Simulation summary

[PBE] orthorhombic WTiO4 (No. 44): atomic volume = 18.3 A^3/atom
[PBEsol] LiNbO3 (R3m): atomic volume = 12.3 A^3/atom [observed: LiNbO3 (R3c): volume = 10.62 Å³/atom (300 K, diffraction)]
[SevenNet-0 (machine-learned potential)] orthorhombic PtNiGe2 (No. 31): atomic volume = 15.3 A^3/atom
[PBEsol] cubic ordered CsCd0.5Hg0.5Br3 (No. 225): atomic volume = 33.6 A^3/atom
[LDA] rhombohedral tungsten disulfide: atomic volume = 16.9 A^3/atom [observed: volume = 17.74 Å³/atom (diffraction)]
[MACE-MPA-0+D3(BJ) (machine-learned potential)] ScIn2Cu3O6 (C2/m): atomic volume = 13.7 A^3/atom
[PBE] tetragonal Al2NP (No. 115): atomic volume = 15.0 A^3/atom
[PBEsol] CoNiCu (P3m1): atomic volume = 10.7 A^3/atom
[PBEsol] triclinic ordered Si1.5Sn0.25Ge0.25C (No. 1): atomic volume = 13.5 A^3/atom
[PBE] α-LiFeO2-type lithium indium oxide: atomic volume = 11.3 A^3/atom
[PET-MAD-S 1.6 (machine-learned potential)] trigonal In2GaP2Sb (No. 156): atomic volume = 26.8 A^3/atom
[PBEsol] hexagonal HfAl (No. 187): atomic volume = 19.0 A^3/atom
[r2SCAN+rVV10] tetragonal KRbSeBr6 (No. 119): atomic volume = 31.4 A^3/atom
[PBE] tetragonal ordered Si0.25Ge0.75 (No. 115): atomic volume = 23.0 A^3/atom
[MACE-MPA-0 (machine-learned potential)] orthorhombic PdPtGeSi (No. 31): atomic volume = 15.8 A^3/atom
[PET-MAD-S 1.6 (machine-learned potential)] HfZr2N4 (Imma): atomic volume = 13.4 A^3/atom
[r2SCAN] Ba3Pb2Ge7 (C2/m): atomic volume = 27.5 A^3/atom
[PBE] monoclinic In5GaAs6 (No. 8): atomic volume = 28.6 A^3/atom
[PBE] rhombohedral NiZnSe2 (No. 166): atomic volume = 17.4 A^3/atom
[PBE] hexagonal perovskite barium vanadium sulfide: atomic volume = 22.3 A^3/atom [observed: volume = 21.97 Å³/atom (diffraction)]
[LDA] D023 HfAl3 (I4/mmm): atomic volume = 16.3 A^3/atom
[PBE] NiAs-type PtSb (P63/mmc): atomic volume = 21.4 A^3/atom [observed: volume = 20.10 Å³/atom (diffraction)]
[MACE-MPA-0 (machine-learned potential)] tetragonal NiCuAl2 (No. 123): atomic volume = 12.5 A^3/atom
[LDA] Na2PtH6 (Fm-3m): atomic volume = 9.9 A^3/atom
[LDA] trigonal BiSb5Te5Se (No. 156): atomic volume = 30.5 A^3/atom
[PBEsol] orthorhombic Bi2Se2S (No. 62): atomic volume = 26.7 A^3/atom
[MACE-MPA-0+D3(BJ) (machine-learned potential)] monoclinic ordered InSe0.75S0.25 (No. 8): atomic volume = 29.4 A^3/atom
[PBEsol] rhombohedral Ta2CAl (No. 166): atomic volume = 14.4 A^3/atom
[GFN1-xTB (tight binding)] tetragonal CoNiSi4 (No. 123): atomic volume = 14.2 A^3/atom
[rev-vdW-DF2] orthorhombic ordered W0.25Mo0.75Te2 (No. 25): atomic volume = 25.4 A^3/atom
[LDA] monoclinic ordered Hf0.75Zr0.25S2 (No. 10): atomic volume = 20.6 A^3/atom
[WC] hexagonal zirconium nitride (ZrN) (No. 194): atomic volume = 11.9 A^3/atom [observed: ZrN (Fm-3m): volume = 11.99 Å³/atom (diffraction)]